DFT results

Within SevenNet-l3i5 (machine-learned potential), NaSeH (Pbcm) is found to have a V/N of 20.4 Å3/atom.
Within PBE+D3(BJ), zinc metasilicate (Cm) is found to have a V/N of 10.1 Å3/atom. Experimentally, ZnSiO3 (C2/c) has a volume of 11.05 Å³/atom (diffraction).
Within PET-OMat-S (machine-learned potential), ScBi₂FeO₆ (R3) (uniaxially strained by -1.5% along [0001]) (remark: not the ground state) is found to have a V/N of 13.3 Å3/atom.
Within r²SCAN, ordered Ta₀.₅Nb₀.₅O₂ (Pmmm) (at 6 GPa) is found to have a V/N of 11.5 Å3/atom.
Within MACE-MPA-0 (machine-learned potential), AuAg9In2 (P4/mmm) (-1.2% biaxial strain in the (100) plane) is found to have a V/N of 18.5 Å3/atom.
ordered AlP₀.₅As₀.₅ (R3m) (+3% equibiaxial strain in (0001)) was studied in LDA, where its V/N equals 22.1 Å3/atom.
TiNbGeSi₃ (C2) (uniaxially strained by +1% along [100]) was studied in GGA-PBEsol, where its V/N equals 14.6 Å3/atom.
CdHgAsI (R3m) was studied in GGA-PBEsol, where its V/N equals 33.5 Å3/atom.
TaNbO5 (C2/m) (-1% uniaxial strain along [010]) was studied in GGA-PBE, where its V/N equals 14.0 Å3/atom.
Within MACE-MPA-0 (machine-learned potential), rhodium aluminide (P3m1) is found to have a V/N of 14.6 Å3/atom.
LaScO3 (R-3c) was studied in GGA-PBEsol, where its V/N equals 13.1 Å3/atom. In the lab, LaScO3 (Pnma) shows a volume of 13.31 Å³/atom (diffraction).
α-germanium(II) telluride (R3m) (+2% equibiaxial strain in (0001)) was studied in PET-OMat-S (machine-learned potential), where its V/N equals 28.8 Å3/atom. In the lab, unstrained GeTe (Fm-3m) shows a volume of 27.16 Å³/atom (diffraction).